DFT results

BaGaGeH (space group No. 156), +1.5% (11-20) biaxial strain; PBE+D3; minimum optical phonon frequency ω_min at the Γ point (imaginary modes negative): 89.81 cm-1
CoPt3Cu3 (space group Imm2), +2.25% biaxial strain in the (001) plane; SevenNet-l3i5 (machine-learned potential); volume: 14 A^3/atom
Cd₄NiSe₅ (space group No. 160), under 2 GPa pressure; LDA; magnetization M: 0.1 μB per atom
polar orthorhombic zirconia; r2SCAN0; calculated smallest valence-to-conduction band gap at the same k-point: 6.767 eV [experiment: ZrO2 (monoclinic, P21/c): smallest direct gap = 5.3 eV (electron energy loss spectroscopy)]
ZrSiC2 (space group R3m); PBE; volume: 13 A^3/atom
ordered AlP₀.₅As₀.₅ (space group No. 31), +1.6% equibiaxial strain in (001), other strain components zero; GW (G0W0@PBE); calculated smallest valence-to-conduction band gap at the same k-point: 2.377 eV
cuprous oxide (space group No. 224); PBE; volume: 13 A^3/atom [experiment: volume = 12.97 Å³/atom (diffraction)]
germanium disulfide, 2D form, uniaxial ΔL/L0 = -1.5% along the in-plane direction orthogonal to a shortest lattice vector; PBEsol; IP: 5.4 eV
TaNbC (space group P3m1), P3m1 order with 33% unlike pairs; PET-OMat-S (machine-learned potential); volume: 14 A^3/atom
KLaTi₂O₆ (space group No. 38), under uniaxial strain of +2% in the [100] direction; PBEsol; longest center-to-vertex distance in the K coordination polyhedron: 2.900 Å; average Poisson strain: -0.587 %
TaNbCo₃Ga (space group No. 187); PET-OMat-S (machine-learned potential); ΔEf: -0.3 eV atom⁻¹
ordered In₀.₇₅Ga₀.₂₅Se (space group No. 97), under 0.5 GPa pressure; PBE (remark: doubtful: the gap is so narrow that the bands may be crossed or inverted); calculated electronic band gap: 0.0 eV
ordered Sn₀.₅Ge₀.₅ (space group No. 156); GFN1-xTB (tight binding); G_VRH: 11.62 GPa; E_VRH: 32.73 GPa; elastic stiffness coefficient c11: 68.23 GPa; elastic stiffness coefficient c12: 54.53 GPa; elastic stiffness coefficient c13: 47.57 GPa; elastic stiffness coefficient c33: 100.2 GPa
PbSnSTe (space group Pmmn); PBE; minimum optical phonon frequency ω_min at the Γ point (imaginary modes negative): -55.88 cm-1
MgSc₂HfO₆ (space group No. 44); PBEsol; calculated electronic band gap: 3.0 eV
BaSrHgAs₂ (space group No. 156), under uniaxial strain of +4.5% in the [1-100] direction; PBEsol; lattice constant a: 4.743 Å; cell length c: 7.975 Å; mass density: 6.348 g/cm³; ⟨dNN⟩: 3.004 Å; d_min(Sr–first shell): 3.049 Å; longest center-to-vertex distance in the Sr coordination polyhedron: 3.793 Å